{"formula": "hexagonal AlSc2O", "sg": "P6_3/mmc", "xc": "HSE12s", "remark": "without LO-TO splitting", "maximum zone-center phonon frequency (no LO-TO splitting) [cm^-1]": 431}
{"formula": "tetragonal GaCd2LiS4", "sg": "I-42m", "case": "-1.5% equibiaxial strain in (001)", "xc": "TASK", "calculated direct band gap [eV]": 3.501}
{"formula": "trigonal ZrTl2F6", "sg": "P-3m1", "xc": "SOGGA", "frequency of the lowest Γ-point optical mode (negative values denote imaginary frequencies) [cm^-1]": 16.81, "average ε∞": 3.121, "directionally averaged long-wavelength refractive index": 1.767, "birefringence (ne − no)": -0.042}
{"formula": "monoclinic Al2Si2SO5", "sg": "Cm", "xc": "r²SCAN", "Γ-point frequency of the computational cell's topmost phonon branch [cm^-1]": 897.2, "ΔE_mix vs. P-31m AlSiO3 and P-31m AlSiS3 [meV atom⁻¹]": 75.47}
{"formula": "tetragonal GaIn3N4", "sg": "I-42m", "case": "+2% equibiaxial strain in (001)", "xc": "GGA-PBEsol", "strain energy Es [meV atom⁻¹]": 5.199, "⟨σ∥⟩ (tension positive) [GPa]": 2.867}
{"formula": "palmierite-type V2Sr3O8", "case": "-1.5% equibiaxial strain in (10-10)", "xc": "HSE", "calculated Eg [eV]": 5.28, "measured": "unstrained V2Sr3O8 (R-3m): band gap = 3.75 eV (powder, UV-vis diffuse reflectance)"}
{"formula": "L12 Pt3Ag", "sg": "Pm-3m", "xc": "DFT-LDA", "density of states within about 0.2 eV of the Fermi energy [states/eV per atom]": 0.910}
{"formula": "hexagonal TlLaSSe", "sg": "P-6m2", "xc": "r²SCAN", "directional harmonic mean hole mass ⟨1/mh*⟩⁻¹ [m₀]": 0.428}
{"formula": "InNbO4", "sg": "F-43m", "xc": "HSE", "average volume per atom [Å^3/atom]": 29.1, "measured": "InNbO4 (P2/c): volume = 11.96 Å³/atom (diffraction)"}
{"formula": "triclinic Ga2Cd2AuAgTe6", "sg": "P1", "xc": "HSE", "conduction-band effective mass [m₀]": 0.06}
{"formula": "trigonal Sn3HfSe8", "sg": "P-3m1", "xc": "r2SCAN+D3(BJ)", "calculated Eg [eV]": 0.46}
{"formula": "rhombohedral ZnPb3Se2Te2", "sg": "R-3m", "xc": "GFN1-xTB (tight binding)", "remark": "without LO-TO splitting", "maximum zone-center phonon frequency (no LO-TO splitting) [cm^-1]": 171}
{"formula": "monoclinic Ni3Ir2Co4", "sg": "C2/m", "xc": "GGA-PBEsol", "ΔE_mix vs. P-3m1 Ir2Ni and P-3m1 Co2Ni [meV atom⁻¹]": 27.98, "Hill-averaged Poisson ratio": 0.241, "speed of sound (longitudinal, polycrystalline) [km/s]": 5.347, "polycrystalline shear wave velocity [km/s]": 3.121, "Debye temperature (elastic) [K]": 460.1}
{"formula": "tetragonal Li2KCsSe2", "sg": "P4mm", "xc": "PBEsol on HSE06 bands+SOC", "orientation-averaged electron mobility at 300 K [cm2/V·s]": 68.11, "electron mobility (⊥ c, 300 K) [cm2/V·s]": 70.02, "μe along c at 300 K [cm2/V·s]": 64.27}
{"formula": "rhombohedral CrBaF6", "sg": "R-3m", "xc": "SOGGA11", "density of states within about 0.2 eV of the Fermi energy [states/eV per atom]": 1.008, "spin polarisation in the vicinity of the Fermi level [%]": 100, "maximum local spin moment [Bohr magnetons]": 1.936}
{"formula": "InGa3AsSb3", "sg": "R3m", "case": "-4.5% biaxial strain in the (0001) plane", "xc": "r²SCAN", "density of states within about 0.2 eV of the Fermi energy [states/eV per atom]": 0.063, "strain energy Es [meV atom⁻¹]": 46.31, "⟨σ∥⟩ (tension positive) [GPa]": -6.086}